Sr4MgZnSb4 (Cm) by r2SCAN meta-GGA -> atomic volume 33 A^3/atom
CoPdTi₆ (Pm3̄) by MACE-MPA-0 (machine-learned potential) -> atomic volume 15 A^3/atom
C₁₆H₁₆N₂Te₄ (P1̄) by r²SCAN+D3(BJ) -> atomic volume 12 A^3/atom
Mn2Fe3Pd3 (R-3m) by PET-OMat-S (machine-learned potential) (remark: not the ground state) -> atomic volume 14 A^3/atom
C₃₄H₄₂N₆NiS₄ (P1̄) by rVV10 (remark: doubtful: the cell isn't fully relaxed) -> atomic volume 10 A^3/atom; vs measured: volume = 10.96 Å³/atom (296 K, diffraction)
carbon disulphide (CS₂) (R3̄m) by HSE06+D3 -> atomic volume 30 A^3/atom
Ga3BiTe2 (I4/mmm) by r2SCAN meta-GGA -> atomic volume 26 A^3/atom
AgAl₄IrNi₂ (I4mm) by DFT (PBEsol) -> atomic volume 13 A^3/atom
AlAsB₅P₅ (P3m1), uniaxial [112̄0] strain of -3% by GFN1-xTB (tight binding) -> atomic volume 13 A^3/atom
MgSnBi2 (P4/mmm) by DFT (PBEsol) -> atomic volume 27 A^3/atom
elpasolite Br₆Cs₂NaY by BLYP -> atomic volume 39 A^3/atom; vs measured: volume = 36.12 Å³/atom (diffraction)
Sr2GeS3 (C2/c) by r2SCAN meta-GGA -> atomic volume 26 A^3/atom
laitakarite (Bi₄Se₃) (R3̄m), uniaxial [0001] strain of +2.4% by vdW-DF3-opt2 -> atomic volume 31 A^3/atom; vs measured: unstrained Bi4Se3 (R-3m): volume = 30.08 Å³/atom (diffraction)
InO₃Sc (R3̄) by DFT (PBEsol) -> atomic volume 13 A^3/atom
Cd₃Se₂Te₂Zn (Cm), P1 configuration, 50% heteroatomic pairs by PET-OMAD-S (machine-learned potential) -> atomic volume 29 A^3/atom
CoPtSi (P4/nmm) by r2SCAN meta-GGA -> atomic volume 13 A^3/atom
V3Ru4Zn (R-3m) by r2SCAN meta-GGA -> atomic volume 13 A^3/atom
indium(I) sulfide (In₂S) (P6₃/mmc) by DFT-LDA -> atomic volume 24 A^3/atom
SbSc₄Te₃ (Pmm2) by DFT (PBEsol) -> atomic volume 25 A^3/atom
BaCoCuLuO₅ (P4mm) by DFT (PBEsol) (remark: doubtful) -> atomic volume 12 A^3/atom
GaLi₂Rh (F4̄3m), +2.4% (001) biaxial strain by HSE12s -> atomic volume 13 A^3/atom; vs measured: unstrained GaLi2Rh (F-43m): volume = 13.72 Å³/atom (diffraction)
FeNi (R3̄m) by DFT (PBEsol) -> atomic volume 11 A^3/atom; vs measured: FeNi (P4/mmm): volume = 11.49 Å³/atom (diffraction)
inverse spinel Mg2TiO4 (Imma), +1.5% biaxial strain in the (010) plane by DFT (PBEsol) -> atomic volume 11 A^3/atom
Ta3Nb2VAs3P3 (C2), +4.5% uniaxial strain along [001] by PET-OMat-S (machine-learned potential) -> atomic volume 17 A^3/atom